Simulation summary

We ran DFT (PBEsol) on SrSbO2Br (P21/m) and found that its volume is 22 Å³ per atom.
We ran r2SCAN+rVV10 on ZrWSe4 (R3m) (1 + 1 superlattice) and found that its volume is 23 Å³ per atom.
When joséite-B (Bi4Te2S) is calculated with HSE06+D3(BJ), the volume is 30 Å³ per atom.
We ran DFT (PBEsol) on Cu2SnIn (P-3m1) (SL with (m, n) = (2, 2)) and found that its volume is 18 Å³ per atom.
We ran DFT (PBEsol) on Ni3HgAl2 (P4/mmm) and found that its volume is 13 Å³ per atom.
When MoO2 (R3m) is calculated with rev-vdW-DF2, the volume is 11 Å³ per atom. When MoO2 (P21/c) is measured, the volume is 10.96 Å³/atom (diffraction).
When Ni2PtFe (I-4m2) is calculated with DFT (PBEsol), the volume is 12 Å³ per atom.
When NiAs-type SnIr is calculated with PET-OMat-S (machine-learned potential), the volume is 20 Å³ per atom. Experimentally, it has a volume of 19.05 Å³/atom (diffraction).